Formula; Space group; Case; Functional; Remark; Result; measured
MoN; -; slab model of the (11-20) surface, ca. 7 Å thick; r²SCAN; -; calculated E_gap 0.0 eV; -
Mo3S4Se2; -; atomically thin sheet; GGA-PBEsol; -; "cell parameter a 3.182 Å; b 16.50 Å; thickness d from the bottommost to the topmost atom 3.459 Å"; -
HfZrTaS6; Cm; -; PBE+D3(BJ); -; mean interlayer d-spacing 5.746 Å; -
wurtzite AlN; P63mc; -; GGA-PBEsol; -; enthalpy of formation -1.5 eV/atom; formation enthalpy = -318 kJ/mol (298 K, Kubaschewski thermochemical tables)
TaZrTe4; P2/m; -; GGA-PBEsol; -; electronic density of states near the Fermi level (within about 0.4 eV) 0.501 states/eV per atom; -
rutile (TiO2); -; (100) slab, 9.2 Å thick film; GGA-PBEsol; -; "mean nearest-neighbour (NN) spacing 1.847 Å; slab thickness between the outermost nuclei 8.804 Å; shortest nearest-neighbor distance 1.828 Å"; -
monoclinic ZrO2 (010) surface; P21/c; 5.2 Å thick film; LDA; -; ionization potential 4.2 eV; -
ScGaN2 (11-20) surface; P3m1; 10.2 Å thick film; GGA-PBE; -; electron affinity χ 2.5 eV; -
MoSSe; P-1; In at the Mo position (In_Mo) (site 1 of 2), 1/8 substitution; vdW-DF-cx; doubtful; "M_tot per cell 0.461 Bohr magnetons; largest local magnetic moment (spin contribution) 0.125 Bohr magnetons"; -
Sc2InN3; P-3m1; C at the N position (C_N) (next to 6 Sc), 1/12 substitution; LDA; doubtful: it includes the strain energy of another functional's geometry; substitution energy 4.6 eV; -
CoAl4; I4/m; (001) surface, 3.8 Å film; GGA-PBEsol; doubtful; electronic density of states near the Fermi level (within about 0.2 eV) 0.655 states/eV per atom; -
SnO; -; atomically thin sheet; r2SCAN+rVV10; doubtful: the cells may differ in a second way, such as a distortion that only some of them made, so their differences needn't come from the stated change; electron affinity χ 2.6 eV; -